Computed values

ordered Hf0.5Zr0.5Ge [P4/mmm, No. 123]
functional: LDA
elastic modulus C13: 37.87 GPa
elastic modulus C33: 315.6 GPa
elastic modulus C44: 25.05 GPa
isotropic Poisson ratio (VRH): 0.318
speed of sound (longitudinal, polycrystalline): 4.726 km/s
polycrystalline shear wave velocity: 2.440 km/s

SrSbBiO6 [P312, No. 149], -1.5% strain applied along the [11-20] axis
functional: PET-OMat-S (machine-learned potential)
mean atomic volume: 15.8 Å³ per atom

Hg2Zn3Se4Te [R3m, No. 160], at p = 2 GPa
functional: Stillinger-Weber (force field)
minimum optical phonon frequency ω_min at the Γ point (imaginary modes negative): 31.79 cm⁻¹

Hf4PbSiAs6 [I-42m]
functional: r2SCAN
elastic modulus C33: 219.5 GPa
elastic modulus C44: 19.40 GPa
isotropic Poisson ratio (VRH): 0.332
speed of sound (longitudinal, polycrystalline): 4.155 km/s
polycrystalline shear wave velocity: 2.082 km/s
Debye temperature Θ_D from the average sound velocity: 258.2 K

Mg2Cd3S5 [Cm]
functional: PBEsol
mean atomic volume: 23.8 Å³ per atom

La2FeAlO6 [I4/m], +3% biaxial strain in the (001) plane, other dimensions held
functional: PBEsol+U
remark: not the ground state
largest atomic spin magnetic moment: 4.254 μ_B

HfNb5Pd2 intermetallic [Immm, No. 71]
functional: PBEsol
bulk modulus K: 180 GPa

InAl4N5 [Imm2]
functional: HSE06
calculated min. direct gap: 3.450 eV
lab value: Al0.8In0.2N (alloy, P63mc): band gap = 4.44 eV (film, in the basal plane, 300 K, spectroscopic ellipsometry)